Q: What does DFT-PBEsol give for the Ni2CoSi6 (100) surface [I4/mmm] (slab thickness = 7.6 Å)?
A: The surface energy is 1.62 J/m2.

Q: What does PBE+D3 give for a S(Se)^× center (site 2 of 3) in ordered GaSe0.75S0.25 [P3m1] (referenced to the elemental phases, 32 atoms per supercell, biaxial ε∥ = +2% in (0001)) (remark: doubtful: it includes the strain energy of another functional's geometry)?
A: The formation enthalpy is -0.26 eV.

Task: estimate the PET-OMat-S+D3(BJ) (machine-learned potential) result for InGaSe2 [P-3m1].
Answer: bulk modulus B 30 GPa

Task: estimate the SevenNet-l3i5+D3(BJ) (machine-learned potential) result for the ordered MgSe0.75Te0.25 (010) surface [Cm] (slab thickness = 10.7 Å).
Answer: surface energy 0.61 J/m2

Task: estimate the optB88-vdW result for a free-standing 2D crystal of VWS3Te [Pmn21] (1 layer thick) (remark: doubtful: it includes the strain energy of another functional's geometry).
Answer: heat of formation -0.70 eV/atom

Task: estimate the SevenNet-0 (machine-learned potential) result for a Hg(i)^× center in beta-HgS (mercury-rich, 32 atoms/cell).
Answer: formation enthalpy 0.88 eV

Task: estimate the r²SCAN+rVV10 result for BP [Fmm2] (remark: doubtful: the gap is so narrow that the bands may be crossed or inverted).
Answer: calculated lowest direct band-gap energy E_dir 1.039 eV
Measurements on BP (F-43m) find a smallest direct gap of 4.25 eV (film, photo- and electroreflectance).

Q: What does DFT-PBEsol give for the ordered W0.5Mo0.5 (010) surface [Cmmm] (slab thickness = 8.9 Å)?
A: The DOS near EF (about ±0.2 eV) is 0.811 states/eV per atom.

Task: estimate the DFT-PBE result for a V(Bi)^× center in Sr4Au4AsPBi2 [Imm2] (24 atoms per supercell, pure elements as reference) (remark: doubtful: it includes the strain energy of another functional's geometry).
Answer: formation enthalpy 0.32 eV

Task: estimate the hybrid DFT (HSE06) result for GeSb2Te4 [R3m] (remark: doubtful: the step to a band edge, which was taken from another method's bands, may not hold here).
Answer: calculated electronic band gap 0.31 eV

Q: What does DFT (r2SCAN) give for In8O11N [P1] (near configuration) (remark: doubtful: the cells may differ in a second way, such as a distortion that only some of them made, so their differences needn't come from the stated change)?
A: The calculated largest gap near EF is 0.863 eV and the calculated E_gap (HOMO-LUMO) is 0.863 eV.

Task: estimate the DFT-PBEsol result for the GaIn5N6 (10-10) surface [P31m] (slab thickness = 10.4 Å).
Answer: electron affinity χ 4.89 eV

Q: What does DFT-PBE give for a neutral Ti vacancy in γ-TiAl [P4/mmm] (32-atom cell)?
A: The DOS near EF (about ±0.4 eV) is 0.915 states/eV per atom.

Task: estimate the DFT (r2SCAN) result for the PtRu2 (110) surface [C2/m] (slab thickness = 7.8 Å) (remark: doubtful: it includes the strain energy of another functional's geometry).
Answer: surface energy 2.90 J/m2

Task: estimate the DFT-PBE result for the FeB-type TiSi (001) surface [Pnma] (slab thickness = 7.5 Å).
Answer: DOS near EF (about ±0.2 eV) 1.065 states/eV per atom

Task: estimate the DFT-PBEsol result for Cd3ZnSe2S2 [Pm].
Answer: Zn2SeS–Cd2SeS mixing energy (Pmn21 endmembers as reference) 16.59 meV atom⁻¹

Q: What does PET-OMat-S (machine-learned potential) give for a V(N)^× center (next to 1 Al and 3 Ga) in Al2GaN3 [P63mc] (48 atoms per supercell, pure elements as reference)?
A: The formation enthalpy is 3.07 eV.

Task: estimate the DFT-PBE result for the Mo2W (001) surface [Fmmm] (slab thickness = 20.0 Å) (remark: doubtful: it includes the strain energy of another functional's geometry).
Answer: surface energy 2.84 J/m2

Task: estimate the hybrid DFT (HSE06) result for the (010) surface of YScInN3 [Imm2] (9.5 Å film).
Answer: electron affinity χ 1.98 eV

Task: estimate the PBE+D3(BJ) result for a sheet of TiSnS4 [P2/m] (2 layers).
Answer: cleaving energy 0.42 J/m2

Task: estimate the BLYP result for Ni2PdPtSiGe3 [Pm].
Answer: DOS near EF (about ±0.4 eV) 0.353 states/eV per atom and PtPdNi2Si4–PtPdNi2Ge4 mixing energy (Pm endmembers as reference) 8.709 meV atom⁻¹

Q: What does DFT (r2SCAN) give for an In(Mg) center in ordered Mg0.75Zn0.25O [Pm-3m] (1 of 12 replaced) (remark: doubtful)?
A: The substitution energy is 5.50 eV.

Q: What does DFT (LDA) give for ZrHfSc4Ba2O12 [Pm] (remark: doubtful: it includes the strain energy of another functional's geometry)?
A: The heat of formation is -3.80 eV/atom.

Task: estimate the DFT-PBE result for hexagonal Laves phase Fe2Ta.
Answer: a-axis length 4.786 Å and lattice parameter c 7.846 Å
When it is measured, a = 4.852, c = 7.896 Å (MgZn2 type (C14)).